Simulation summary

Task: estimate the r2SCAN+rVV10 result for BeB₂O₄ (#72).
Answer: average volume per atom 9.7 A^3/atom

Task: estimate the r2SCAN result for cesium dichloroiodide (#166).
Answer: average volume per atom 36.3 A^3/atom
As measured, it has a volume of 35.27 Å³/atom (diffraction).

Q: What does HSE06 give for Rb2CrO3 (C2/c)?
A: The average volume per atom is 17.1 A^3/atom.

Q: What does r2SCAN give for Mg2FeAl3S8 (R3m)?
A: The average volume per atom is 18.8 A^3/atom.

Task: estimate the r2SCAN result for NaBa11Nd6Zn36 (Imm2).
Answer: average volume per atom 25.1 A^3/atom

Task: estimate the r2SCAN+U+rVV10 result for ZnFeOCl₃ (#4).
Answer: average volume per atom 23.1 A^3/atom

Q: What does r2SCAN+rVV10 give for platinum(II) bromide (#71)?
A: The average volume per atom is 26.9 A^3/atom.

Task: estimate the HSE06 result for La₂CeAs₃ (#164).
Answer: average volume per atom 29.2 A^3/atom

Task: estimate the r2SCAN+rVV10 result for PaO2Br (Cmcm).
Answer: average volume per atom 21.3 A^3/atom

Task: estimate the r2SCAN result for K₂NaScP₂ (#72).
Answer: average volume per atom 27.6 A^3/atom

Q: What does r2SCAN give for Sc₂In₃ (#83)?
A: The average volume per atom is 22.6 A^3/atom.

Q: What does r2SCAN+rVV10 give for Cu₃SnI₆ (#149)?
A: The average volume per atom is 31.4 A^3/atom.

Q: What does r2SCAN give for lithium antimonate (#52)?
A: The average volume per atom is 10.8 A^3/atom.
As measured, LiSbO3 (Pnna) has a volume of 10.78 Å³/atom (diffraction).

Task: estimate the r2SCAN result for Mn4Zn3Al (Im-3m).
Answer: average volume per atom 14.3 A^3/atom

Q: What does r2SCAN give for La₃Pt₂Si₆ (#115)?
A: The average volume per atom is 20.2 A^3/atom.

Task: estimate the r2SCAN result for Gd₄PdAs₄ (#160).
Answer: average volume per atom 24.5 A^3/atom

Q: What does r2SCAN give for Co₃Pt₄Cu (#139)?
A: The average volume per atom is 13.6 A^3/atom.

Q: What does r2SCAN give for RbLiMnO₂ (#115)?
A: The average volume per atom is 16.2 A^3/atom.

Q: What does r2SCAN give for Os₃Sb₂As₄ (#4)?
A: The average volume per atom is 18.6 A^3/atom.

Q: What does r2SCAN give for SbBO₄ (#82)?
A: The average volume per atom is 13.2 A^3/atom.

Task: estimate the r2SCAN result for U₂AsN₂ (#164).
Answer: average volume per atom 17.4 A^3/atom

Task: estimate the optB86b-vdW result for HgSnF₈ (#2).
Answer: average volume per atom 14.4 A^3/atom

Q: What does r2SCAN+rVV10 give for CsFeSbAs (I4/mmm)?
A: The average volume per atom is 29.9 A^3/atom.

Task: estimate the r2SCAN result for BaCoS₂ (#11).
Answer: average volume per atom 23.1 A^3/atom
As measured, BaCoS2 (Cmme) has a volume of 23.35 Å³/atom (295 K, diffraction).